zinc-blende GaSb (space group F-43m), +1% uniaxial strain along [001] by PBEsol on HSE06 bands with spin–orbit coupling -> electron mobility at 300 K (mean over directions) 37690 cm²/(V s), electron mobility at 300 K (along the stress) 36230 cm²/(V s), electron mobility at 300 K (across the stress, on average) 38420 cm²/(V s), hole mobility at 300 K (mean over directions) 1218 cm²/(V s), hole mobility at 300 K (along the stress) 1021 cm²/(V s), hole mobility at 300 K (across the stress, on average) 1317 cm²/(V s) [lab value: unstrained GaSb (F-43m): electron mobility 0.5 m²/(V s) (300 K, pure); unstrained GaSb (zincblende, F-43m): hole mobility 1000 cm²/(V s) (300 K, intrinsic)]
GeSiC2 (space group P-6m2) by PBEsol on HSE06 bands with spin–orbit coupling -> electron mobility at 300 K (mean over directions) 157.7 cm²/(V s), electron mobility at 300 K (in the basal plane) 210.2 cm²/(V s), electron mobility at 300 K (along c) 52.80 cm²/(V s), hole mobility at 300 K (mean over directions) 50.55 cm²/(V s), hole mobility at 300 K (in the basal plane) 67.47 cm²/(V s), hole mobility at 300 K (along c) 16.72 cm²/(V s)
rutile SnO2 (space group P4_2/mnm, #136), -1% biaxial strain in the (001) plane by PBEsol on HSE06 bands with spin–orbit coupling -> electron mobility at 300 K (mean over directions) 324.2 cm²/(V s), electron mobility at 300 K (in the strained plane, on average) 275.8 cm²/(V s), electron mobility at 300 K (normal to the strained plane) 421.0 cm²/(V s) [lab value: SnO2 (rutile, P42/mnm): electron mobility 240 cm²/(V s) (highest reported, undoped)]
AlBP2 (space group R3m), -1% biaxial strain in the (11-20) plane by PBEsol on HSE06 bands with spin–orbit coupling (remark: doubtful) -> electron mobility at 300 K (mean over directions) 590.2 cm²/(V s), electron mobility at 300 K (in the strained plane, on average) 554.9 cm²/(V s), hole mobility at 300 K (mean over directions) 394.9 cm²/(V s), hole mobility at 300 K (in the strained plane, on average) 445.6 cm²/(V s), hole mobility at 300 K (normal to the strained plane) 293.4 cm²/(V s)
AlBNP (space group P3m1, #156), -0.5% uniaxial strain along [1-100] by PBEsol on HSE06 bands with spin–orbit coupling -> electron mobility at 300 K (mean over directions) 353.4 cm²/(V s), electron mobility at 300 K (along the stress) 290.6 cm²/(V s), electron mobility at 300 K (across the stress, on average) 384.8 cm²/(V s), hole mobility at 300 K (mean over directions) 222.3 cm²/(V s), hole mobility at 300 K (along the stress) 402.9 cm²/(V s), hole mobility at 300 K (across the stress, on average) 132.0 cm²/(V s)
antifluorite Rb2S (space group Fm-3m), at 8 GPa by PBEsol on HSE06 bands with spin–orbit coupling -> electron mobility at 300 K (mean over directions) 109.7 cm²/(V s)
zinc-blende ZnO, -3% biaxial strain in the (111) plane by PBEsol on HSE06 bands with spin–orbit coupling -> electron mobility at 300 K (mean over directions) 271.6 cm²/(V s), electron mobility at 300 K (in the strained plane, on average) 250.7 cm²/(V s), electron mobility at 300 K (normal to the strained plane) 313.5 cm²/(V s) [lab value: unstrained ZnO (zincite, P63mc): electron mobility 200 cm²/(V s) (lattice mobility)]
GaB2N2P (space group I-4m2, #119) by PBEsol on HSE06 bands with spin–orbit coupling -> electron mobility at 300 K (mean over directions) 238.4 cm²/(V s), electron mobility at 300 K (in the basal plane) 344.4 cm²/(V s), electron mobility at 300 K (along c) 26.40 cm²/(V s), hole mobility at 300 K (mean over directions) 223.9 cm²/(V s), hole mobility at 300 K (in the basal plane) 264.9 cm²/(V s), hole mobility at 300 K (along c) 141.9 cm²/(V s)
B4 MgSe by PBEsol on HSE06 bands with spin–orbit coupling -> electron mobility at 300 K (mean over directions) 280.6 cm²/(V s), electron mobility at 300 K (in the basal plane) 293.2 cm²/(V s), electron mobility at 300 K (along c) 255.3 cm²/(V s), hole mobility at 300 K (mean over directions) 19.03 cm²/(V s), hole mobility at 300 K (in the basal plane) 11.75 cm²/(V s), hole mobility at 300 K (along c) 33.60 cm²/(V s)
AlSrSiH (space group P3m1, #156) by PBEsol on HSE06 bands with spin–orbit coupling (remark: doubtful) -> electron mobility at 300 K (mean over directions) 153.7 cm²/(V s), electron mobility at 300 K (in the basal plane) 211.7 cm²/(V s), electron mobility at 300 K (along c) 37.64 cm²/(V s), electron mobility at 300 K (in the strained plane, on average) 211.7 cm²/(V s), electron mobility at 300 K (normal to the strained plane) 37.64 cm²/(V s)
zinc-blende AlAs, -0.8% biaxial strain in the (110) plane by PBEsol on HSE06 bands with spin–orbit coupling -> electron mobility at 300 K (mean over directions) 488.5 cm²/(V s), electron mobility at 300 K (in the strained plane, on average) 399.8 cm²/(V s), electron mobility at 300 K (normal to the strained plane) 666.0 cm²/(V s), hole mobility at 300 K (mean over directions) 260.3 cm²/(V s), hole mobility at 300 K (in the strained plane, on average) 333.9 cm²/(V s), hole mobility at 300 K (normal to the strained plane) 113.1 cm²/(V s) [lab value: unstrained AlAs (F-43m): electron mobility 280 cm²/(V s) (300 K, Hall mobility, highest experimental value); unstrained AlAs (zincblende, F-43m): hole mobility 0.02 m²/(V s), or 200 cm²/(V s) (298 K)]
zinc-blende SiC, at 10 GPa by PBEsol on HSE06 bands with spin–orbit coupling -> electron mobility at 300 K (mean over directions) 2195 cm²/(V s), hole mobility at 300 K (mean over directions) 155.8 cm²/(V s) [lab value: SiC (3C, F-43m) at ambient pressure: electron mobility 1000 cm²/(V s) (300 K, Hall mobility), hole mobility 40 cm²/(V s) (300 K, maximum)]
ordered Cd0.5Zn0.5S0.5Se0.5 (space group P3m1, #156) by PBEsol on HSE06 bands with spin–orbit coupling -> electron mobility at 300 K (mean over directions) 520.2 cm²/(V s), electron mobility at 300 K (in the basal plane) 515.0 cm²/(V s), electron mobility at 300 K (along c) 530.5 cm²/(V s), hole mobility at 300 K (mean over directions) 48.63 cm²/(V s), hole mobility at 300 K (in the basal plane) 59.27 cm²/(V s), hole mobility at 300 K (along c) 27.35 cm²/(V s)
AlSb (space group F-43m), +3% uniaxial strain along [110] by PBEsol on HSE06 bands with spin–orbit coupling -> electron mobility at 300 K (mean over directions) 231.7 cm²/(V s), electron mobility at 300 K (along the stress) 521.7 cm²/(V s), electron mobility at 300 K (across the stress, on average) 86.62 cm²/(V s), hole mobility at 300 K (mean over directions) 1025 cm²/(V s), hole mobility at 300 K (along the stress) 490.0 cm²/(V s), hole mobility at 300 K (across the stress, on average) 1293 cm²/(V s) [lab value: AlSb (F-43m): hole mobility 450 cm²/(V s) (8.9e+14 carriers per cm³, 295 K, Hall mobility, room-temperature Hall measurement); unstrained AlSb (F-43m): electron mobility 200 cm²/(V s) (295 K, Hall mobility)]
berndtite (SnS2) (space group P-3m1, #164), -2.25% uniaxial strain along [1-100] by PBEsol on HSE06 bands with spin–orbit coupling -> electron mobility at 300 K (mean over directions) 97.20 cm²/(V s), electron mobility at 300 K (along the stress) 61.57 cm²/(V s), electron mobility at 300 K (across the stress, on average) 115.0 cm²/(V s), hole mobility at 300 K (mean over directions) 15.87 cm²/(V s), hole mobility at 300 K (along the stress) 10.89 cm²/(V s), hole mobility at 300 K (across the stress, on average) 18.37 cm²/(V s) [lab value: unstrained SnS2 (P-3m1): electron mobility 50 cm²/(V s) (single crystal)]
ScInN2 (space group R3m), +1.6% biaxial strain in the (0001) plane by PBEsol on HSE06 bands with spin–orbit coupling -> electron mobility at 300 K (mean over directions) 850.8 cm²/(V s), electron mobility at 300 K (in the strained plane, on average) 955.7 cm²/(V s), electron mobility at 300 K (normal to the strained plane) 641.1 cm²/(V s), hole mobility at 300 K (mean over directions) 23.54 cm²/(V s), hole mobility at 300 K (in the strained plane, on average) 32.95 cm²/(V s), hole mobility at 300 K (normal to the strained plane) 4.722 cm²/(V s)
ordered In0.5Ga0.5N (space group P3m1, #156) by PBEsol on HSE06 bands with spin–orbit coupling -> electron mobility at 300 K (mean over directions) 1705 cm²/(V s), electron mobility at 300 K (in the basal plane) 1603 cm²/(V s), electron mobility at 300 K (along c) 1909 cm²/(V s), electron mobility at 300 K (in the strained plane, on average) 1603 cm²/(V s), electron mobility at 300 K (normal to the strained plane) 1909 cm²/(V s), hole mobility at 300 K (mean over directions) 48.36 cm²/(V s)
wurtzite AlN (space group P6_3mc, #186) by PBEsol on HSE06 bands with spin–orbit coupling -> electron mobility at 300 K (mean over directions) 801.4 cm²/(V s), electron mobility at 300 K (in the basal plane) 924.5 cm²/(V s), electron mobility at 300 K (along c) 555.1 cm²/(V s), hole mobility at 300 K (mean over directions) 69.65 cm²/(V s), hole mobility at 300 K (in the basal plane) 27.03 cm²/(V s), hole mobility at 300 K (along c) 154.9 cm²/(V s) [lab value: electron mobility 426 cm²/(V s), hole mobility 14 cm²/(V s) (wurtzite, 300 K, intrinsic), hole mobility 14 cm²/(V s) (wurtzite, highest value)]
wurtzite GaN, -1% biaxial strain in the (0001) plane by PBEsol on HSE06 bands with spin–orbit coupling -> electron mobility at 300 K (mean over directions) 1576 cm²/(V s), electron mobility at 300 K (in the strained plane, on average) 1594 cm²/(V s), electron mobility at 300 K (normal to the strained plane) 1541 cm²/(V s), hole mobility at 300 K (mean over directions) 69.97 cm²/(V s), hole mobility at 300 K (in the strained plane, on average) 81.23 cm²/(V s), hole mobility at 300 K (normal to the strained plane) 47.47 cm²/(V s) [lab value: unstrained GaN (wurtzite, P63mc): electron mobility 0.1 m²/(V s) (300 K), hole mobility 30 cm²/(V s) (300 K)]
ordered Ga0.5Al0.5N (space group P4/mmm, #123), +0.75% uniaxial strain along [110] by PBEsol on HSE06 bands with spin–orbit coupling -> electron mobility at 300 K (mean over directions) 958.0 cm²/(V s), electron mobility at 300 K (along the stress) 846.2 cm²/(V s), electron mobility at 300 K (across the stress, on average) 1014 cm²/(V s) [lab value: Ga0.5Al0.5N (alloy, P63mc): electron mobility 33.6 cm²/(V s) (film, doped, 1.4e+18 carriers per cm³, 295 K, Hall mobility, van der Pauw Hall effect)]
zinc-blende GaAs (space group F-43m, #216), at 6 GPa by PBEsol on HSE06 bands with spin–orbit coupling -> electron mobility at 300 K (mean over directions) 293.1 cm²/(V s), hole mobility at 300 K (mean over directions) 520.9 cm²/(V s) [lab value: GaAs (F-43m) at ambient pressure: hole mobility 400 cm²/(V s) (low field); GaAs (zinc blende, F-43m) at ambient pressure: electron mobility 0.85 m²/(V s) (298 K)]
ZnSiN2 (space group P3m1, #156), -1% biaxial strain in the (0001) plane by PBEsol on HSE06 bands with spin–orbit coupling -> electron mobility at 300 K (mean over directions) 468.0 cm²/(V s), electron mobility at 300 K (in the strained plane, on average) 481.2 cm²/(V s), electron mobility at 300 K (normal to the strained plane) 441.5 cm²/(V s), hole mobility at 300 K (mean over directions) 28.78 cm²/(V s), hole mobility at 300 K (in the strained plane, on average) 37.64 cm²/(V s), hole mobility at 300 K (normal to the strained plane) 11.05 cm²/(V s)
ZB InP, -2% biaxial strain in the (110) plane by PBEsol on HSE06 bands with spin–orbit coupling -> electron mobility at 300 K (mean over directions) 3488 cm²/(V s), electron mobility at 300 K (in the strained plane, on average) 3398 cm²/(V s), electron mobility at 300 K (normal to the strained plane) 3667 cm²/(V s), hole mobility at 300 K (mean over directions) 276.5 cm²/(V s), hole mobility at 300 K (in the strained plane, on average) 369.4 cm²/(V s), hole mobility at 300 K (normal to the strained plane) 90.67 cm²/(V s) [lab value: InP (cubic, -43m, F-43m): electron mobility 4600 cm²/(V s) (300 K, undoped); unstrained InP (cubic, F-43m): hole mobility 150 cm²/(V s) (300 K)]
cubic CdS (space group F-43m, #216) by PBEsol on HSE06 bands with spin–orbit coupling -> electron mobility at 300 K (mean over directions) 384.8 cm²/(V s), hole mobility at 300 K (mean over directions) 29.23 cm²/(V s) [lab value: electron mobility 20 cm²/(V s) (sphalerite); CdS (wurtzite, P63mc): hole mobility 50 cm²/(V s) (300 K)]